Simulation summary

Within r2SCAN meta-GGA, trigonal ordered Mg$_{0.5}$Zn$_{0.5}$Se (No. 156) (at 4.5 GPa) is found to have a mean phonon thermal conductivity κ$_{ph}$ at a temperature of 300 K of 11.75 W/(m·K), a lattice thermal conductivity κ$_⊥$ (normal to c) at 300 K of 12.70 W/(m·K), a c-axis κ$_{lat}$ at 300 K of 9.848 W/(m·K) and a direction-averaged lattice contribution to the thermal conductivity at 300 K with every element isotopically pure of 12.39 W/(m·K). Mg5CdSe6 (P31m) was studied in r2SCAN meta-GGA, where its mean phonon thermal conductivity κ$_{ph}$ at a temperature of 300 K equals 8.499 W/(m·K), its lattice thermal conductivity κ$_⊥$ (normal to c) at 300 K equals 7.904 W/(m·K), its c-axis κ$_{lat}$ at 300 K equals 9.688 W/(m·K) and its direction-averaged lattice contribution to the thermal conductivity at 300 K with every element isotopically pure equals 8.915 W/(m·K). orthorhombic barium zinc oxide (No. 63) was studied in PET-OMAD-S (machine-learned potential), where its mean phonon thermal conductivity κ$_{ph}$ at a temperature of 300 K equals 3.766 W/(m·K) and its direction-averaged lattice contribution to the thermal conductivity at 300 K with every element isotopically pure equals 3.786 W/(m·K). Within PET-MAD-S 1.6 (machine-learned potential), SiSSe (Cc) is found to have a mean phonon thermal conductivity κ$_{ph}$ at a temperature of 300 K of 7.980 W/(m·K) and a direction-averaged lattice contribution to the thermal conductivity at 300 K with every element isotopically pure of 8.294 W/(m·K). rhombohedral ordered In$_{0.2}$Al$_{0.8}$P$_{0.2}$As$_{0.8}$ (No. 160) (biaxial ε$_∥$ = +2%, (0001) plane) was studied in PET-OMat-S+D3(BJ) (machine-learned potential), where its mean phonon thermal conductivity κ$_{ph}$ at a temperature of 300 K equals 18.17 W/(m·K), its lattice thermal conductivity κ$_⊥$ (normal to c) at 300 K equals 23.46 W/(m·K) and its direction-averaged lattice contribution to the thermal conductivity at 300 K with every element isotopically pure equals 18.18 W/(m·K). NiAs-type MgSe (P63/mmc) was studied in PET-OMAD-S+D3(BJ) (machine-learned potential), where its mean phonon thermal conductivity κ$_{ph}$ at a temperature of 300 K equals 6.536 W/(m·K), its lattice thermal conductivity κ$_⊥$ (normal to c) at 300 K equals 5.800 W/(m·K), its c-axis κ$_{lat}$ at 300 K equals 8.009 W/(m·K) and its direction-averaged lattice contribution to the thermal conductivity at 300 K with every element isotopically pure equals 6.774 W/(m·K). Si4C3Ge (P-43m) was studied in PET-OMAD-S (machine-learned potential) (remark: metallic, and in good metals electrons carry most of the heat; the lattice part leaves out scattering by electrons, so may be too high), where its mean phonon thermal conductivity κ$_{ph}$ at a temperature of 300 K equals 68.33 W/(m·K) and its direction-averaged lattice contribution to the thermal conductivity at 300 K with every element isotopically pure equals 82.17 W/(m·K). Within PET-OMat-S (machine-learned potential), tetragonal ordered BeS$_{0.5}$Se$_{0.5}$ (No. 115) (at 8 GPa) is found to have a mean phonon thermal conductivity κ$_{ph}$ at a temperature of 300 K of 123.2 W/(m·K), a lattice thermal conductivity κ$_⊥$ (normal to c) at 300 K of 138.6 W/(m·K), a c-axis κ$_{lat}$ at 300 K of 92.33 W/(m·K) and a direction-averaged lattice contribution to the thermal conductivity at 300 K with every element isotopically pure of 175.2 W/(m·K). orthorhombic gallium(II) oxide (No. 71) (at 2 GPa) was studied in PET-OMAD-S (machine-learned potential), where its mean phonon thermal conductivity κ$_{ph}$ at a temperature of 300 K equals 13.38 W/(m·K) and its direction-averaged lattice contribution to the thermal conductivity at 300 K with every element isotopically pure equals 13.47 W/(m·K). Within PET-MAD-S 1.6 (machine-learned potential), ScAlN2 (P-4m2) is found to have a mean phonon thermal conductivity κ$_{ph}$ at a temperature of 300 K of 90.23 W/(m·K), a lattice thermal conductivity κ$_⊥$ (normal to c) at 300 K of 101.3 W/(m·K), a c-axis κ$_{lat}$ at 300 K of 67.99 W/(m·K) and a direction-averaged lattice contribution to the thermal conductivity at 300 K with every element isotopically pure of 90.30 W/(m·K). rhombohedral ordered Mg$_{0.5}$Zn$_{0.5}$S$_{0.75}$Se$_{0.25}$ (No. 160) was studied in PET-OMAD-S (machine-learned potential), where its mean phonon thermal conductivity κ$_{ph}$ at a temperature of 300 K equals 9.906 W/(m·K), its lattice thermal conductivity κ$_⊥$ (normal to c) at 300 K equals 12.22 W/(m·K), its c-axis κ$_{lat}$ at 300 K equals 5.270 W/(m·K) and its direction-averaged lattice contribution to the thermal conductivity at 300 K with every element isotopically pure equals 10.24 W/(m·K). Within PET-OMAD-S (machine-learned potential), wurtzite BeO (P63mc) (-1.5% uniaxial strain along [0001]) is found to have a mean phonon thermal conductivity κ$_{ph}$ at a temperature of 300 K of 342.6 W/(m·K), a lattice thermal conductivity κ$_⊥$ (normal to c) at 300 K of 340.2 W/(m·K), a c-axis κ$_{lat}$ at 300 K of 347.3 W/(m·K) and a direction-averaged lattice contribution to the thermal conductivity at 300 K with every element isotopically pure of 349.1 W/(m·K). Measurements on unstrained BeO (P63mc) find a thermal conductivity of 250 W/(m K) (substrate). Measurements on unstrained BeO (bromellite, P63mc) find a thermal conductivity of 370 W/(m K) (in the basal plane). SbNO (P32) was studied in DFT (PBEsol) (remark: doubtful: two programs disagree under PBEsol), where its mean phonon thermal conductivity κ$_{ph}$ at a temperature of 300 K equals 1.684 W/(m·K), its lattice thermal conductivity κ$_⊥$ (normal to c) at 300 K equals 1.363 W/(m·K), its c-axis κ$_{lat}$ at 300 K equals 2.326 W/(m·K) and its direction-averaged lattice contribution to the thermal conductivity at 300 K with every element isotopically pure equals 1.686 W/(m·K). zinc-blende Si$_{0.5}$Ge$_{0.5}$ (biaxial ε$_∥$ = +1.2%, (111) plane) was studied in PET-OMAD-S (machine-learned potential), where its mean phonon thermal conductivity κ$_{ph}$ at a temperature of 300 K equals 98.64 W/(m·K), its lattice thermal conductivity κ$_⊥$ (normal to c) at 300 K equals 97.35 W/(m·K), its c-axis κ$_{lat}$ at 300 K equals 101.2 W/(m·K) and its direction-averaged lattice contribution to the thermal conductivity at 300 K with every element isotopically pure equals 134.5 W/(m·K). ZnSnP2 (P-4m2) (at 2 GPa) was studied in PET-OMat-S (machine-learned potential), where its mean phonon thermal conductivity κ$_{ph}$ at a temperature of 300 K equals 50.48 W/(m·K), its lattice thermal conductivity κ$_⊥$ (normal to c) at 300 K equals 52.68 W/(m·K), its c-axis κ$_{lat}$ at 300 K equals 46.08 W/(m·K) and its direction-averaged lattice contribution to the thermal conductivity at 300 K with every element isotopically pure equals 60.35 W/(m·K). In the lab, ZnSnP2 (I-42d) at ambient pressure shows a thermal conductivity of 4.2 W/(m K) (polycrystal, 300 K, flash thermal diffusivity). monoclinic ordered Ga$_{0.25}$Al$_{0.75}$N (No. 12) (at 4 GPa) was studied in PET-OMat-S (machine-learned potential), where its mean phonon thermal conductivity κ$_{ph}$ at a temperature of 300 K equals 22.13 W/(m·K) and its direction-averaged lattice contribution to the thermal conductivity at 300 K with every element isotopically pure equals 22.27 W/(m·K). CaMg2N2 (P-3m1) was studied in r2SCAN meta-GGA, where its mean phonon thermal conductivity κ$_{ph}$ at a temperature of 300 K equals 16.96 W/(m·K), its lattice thermal conductivity κ$_⊥$ (normal to c) at 300 K equals 18.34 W/(m·K), its c-axis κ$_{lat}$ at 300 K equals 14.22 W/(m·K) and its direction-averaged lattice contribution to the thermal conductivity at 300 K with every element isotopically pure equals 17.49 W/(m·K). tetragonal lanthanum orthoarsenate (No. 141) was studied in DFT (PBEsol), where its mean phonon thermal conductivity κ$_{ph}$ at a temperature of 300 K equals 8.337 W/(m·K), its lattice thermal conductivity κ$_⊥$ (normal to c) at 300 K equals 7.369 W/(m·K), its c-axis κ$_{lat}$ at 300 K equals 10.27 W/(m·K) and its direction-averaged lattice contribution to the thermal conductivity at 300 K with every element isotopically pure equals 8.344 W/(m·K). Within PET-MAD-S 1.6 (machine-learned potential), chalcopyrite zinc germanium diarsenide is found to have a mean phonon thermal conductivity κ$_{ph}$ at a temperature of 300 K of 21.38 W/(m·K), a lattice thermal conductivity κ$_⊥$ (normal to c) at 300 K of 21.32 W/(m·K), a c-axis κ$_{lat}$ at 300 K of 21.51 W/(m·K) and a direction-averaged lattice contribution to the thermal conductivity at 300 K with every element isotopically pure of 22.23 W/(m·K). Experimentally, it has a thermal conductivity of 0.114 W/(cm K) (chalcopyrite), a thermal conductivity of 11 W/(m K) (300 K) and a thermal conductivity of 11.3 W/(m K) (298 K). Within r2SCAN meta-GGA, rhombohedral GaSc$_3$LaN$_5$ (No. 160) (remark: doubtful) is found to have a mean phonon thermal conductivity κ$_{ph}$ at a temperature of 300 K of 2.050 W/(m·K), a c-axis κ$_{lat}$ at 300 K of 1.485 W/(m·K) and a direction-averaged lattice contribution to the thermal conductivity at 300 K with every element isotopically pure of 2.051 W/(m·K). Within r2SCAN meta-GGA, rhombohedral CdCaC$_2$N$_4$ (No. 166) ((1,1) superlattice) (remark: doubtful: two programs disagree under PBEsol) is found to have a mean phonon thermal conductivity κ$_{ph}$ at a temperature of 300 K of 6.029 W/(m·K), a lattice thermal conductivity κ$_⊥$ (normal to c) at 300 K of 6.365 W/(m·K) and a direction-averaged lattice contribution to the thermal conductivity at 300 K with every element isotopically pure of 6.072 W/(m·K). tetragonal SnZnCu$_2$Se$_2$S$_2$ (No. 113) ((2,2) superlattice) was studied in r2SCAN meta-GGA, where its mean phonon thermal conductivity κ$_{ph}$ at a temperature of 300 K equals 7.266 W/(m·K), its lattice thermal conductivity κ$_⊥$ (normal to c) at 300 K equals 7.764 W/(m·K), its c-axis κ$_{lat}$ at 300 K equals 6.270 W/(m·K) and its direction-averaged lattice contribution to the thermal conductivity at 300 K with every element isotopically pure equals 7.343 W/(m·K). wulfenite (lead molybdenum oxide) (No. 88) (at 9 GPa) was studied in PET-OMAD-S (machine-learned potential), where its mean phonon thermal conductivity κ$_{ph}$ at a temperature of 300 K equals 2.164 W/(m·K), its lattice thermal conductivity κ$_⊥$ (normal to c) at 300 K equals 2.269 W/(m·K), its c-axis κ$_{lat}$ at 300 K equals 1.954 W/(m·K) and its direction-averaged lattice contribution to the thermal conductivity at 300 K with every element isotopically pure equals 2.170 W/(m·K). When PbMoO4 (I41/a) at ambient pressure is measured, the thermal conductivity is 1.5 W/(m K) (295 K, quoted from Pinnow et al.) and the thermal conductivity is 1.5 W/(m K) (along c). Within PET-OMat-S (machine-learned potential), trigonal ordered In$_{0.5}$Ga$_{0.25}$Al$_{0.25}$N (No. 156) is found to have a mean phonon thermal conductivity κ$_{ph}$ at a temperature of 300 K of 47.89 W/(m·K), a lattice thermal conductivity κ$_⊥$ (normal to c) at 300 K of 55.32 W/(m·K), a c-axis κ$_{lat}$ at 300 K of 33.02 W/(m·K) and a direction-averaged lattice contribution to the thermal conductivity at 300 K with every element isotopically pure of 48.67 W/(m·K). Within PET-OMAD-S (machine-learned potential), trigonal PNO (No. 145) is found to have a mean phonon thermal conductivity κ$_{ph}$ at a temperature of 300 K of 13.72 W/(m·K), a lattice thermal conductivity κ$_⊥$ (normal to c) at 300 K of 9.743 W/(m·K), a c-axis κ$_{lat}$ at 300 K of 21.68 W/(m·K) and a direction-averaged lattice contribution to the thermal conductivity at 300 K with every element isotopically pure of 13.73 W/(m·K). Within PET-OMat-S (machine-learned potential), tetragonal ordered In$_{0.625}$Ga$_{0.375}$Sb (No. 119) is found to have a mean phonon thermal conductivity κ$_{ph}$ at a temperature of 300 K of 7.608 W/(m·K), a lattice thermal conductivity κ$_⊥$ (normal to c) at 300 K of 7.512 W/(m·K), a c-axis κ$_{lat}$ at 300 K of 7.802 W/(m·K) and a direction-averaged lattice contribution to the thermal conductivity at 300 K with every element isotopically pure of 7.650 W/(m·K). Within DFT (PBEsol), tetragonal hafnium(IV) silicate (No. 141) is found to have a mean phonon thermal conductivity κ$_{ph}$ at a temperature of 300 K of 19.82 W/(m·K), a lattice thermal conductivity κ$_⊥$ (normal to c) at 300 K of 19.35 W/(m·K), a c-axis κ$_{lat}$ at 300 K of 20.75 W/(m·K) and a direction-averaged lattice contribution to the thermal conductivity at 300 K with every element isotopically pure of 19.95 W/(m·K). In the lab, HfSiO4 (I41/amd) shows a thermal conductivity of 13.3 W/(m K) (polycrystal, 97.6% dense, 303 K, laser flash and hot disk) and a thermal conductivity of 11 W/(m K) (polycrystal, 295 K). Within r2SCAN meta-GGA, AlGa3N4 (Pm-3m) is found to have a mean phonon thermal conductivity κ$_{ph}$ at a temperature of 300 K of 20.14 W/(m·K) and a direction-averaged lattice contribution to the thermal conductivity at 300 K with every element isotopically pure of 20.24 W/(m·K). Within r2SCAN meta-GGA, tetragonal CdLiKTe$_2$ (No. 119) is found to have a mean phonon thermal conductivity κ$_{ph}$ at a temperature of 300 K of 0.720 W/(m·K), a lattice thermal conductivity κ$_⊥$ (normal to c) at 300 K of 0.856 W/(m·K), a c-axis κ$_{lat}$ at 300 K of 0.447 W/(m·K) and a direction-averaged lattice contribution to the thermal conductivity at 300 K with every element isotopically pure of 0.729 W/(m·K). cubic Ni$_4$Lu$_3$YSb$_4$ (No. 215) was studied in PET-OMat-S (machine-learned potential), where its mean phonon thermal conductivity κ$_{ph}$ at a temperature of 300 K equals 6.000 W/(m·K) and its direction-averaged lattice contribution to the thermal conductivity at 300 K with every element isotopically pure equals 6.060 W/(m·K). tetragonal ordered Hf$_{0.5}$Zr$_{0.5}$GeO$_4$ (No. 119) (biaxial ε$_∥$ = +0.8%, (100) plane) was studied in PET-MAD-S 1.6 (machine-learned potential), where its mean phonon thermal conductivity κ$_{ph}$ at a temperature of 300 K equals 11.12 W/(m·K), its lattice thermal conductivity κ$_⊥$ (normal to c) at 300 K equals 10.39 W/(m·K), its c-axis κ$_{lat}$ at 300 K equals 12.57 W/(m·K) and its direction-averaged lattice contribution to the thermal conductivity at 300 K with every element isotopically pure equals 11.23 W/(m·K). Within PET-OMat-S (machine-learned potential), cubic ordered Cd$_{0.75}$Zn$_{0.25}$S (No. 215) is found to have a mean phonon thermal conductivity κ$_{ph}$ at a temperature of 300 K of 11.20 W/(m·K) and a direction-averaged lattice contribution to the thermal conductivity at 300 K with every element isotopically pure of 11.74 W/(m·K).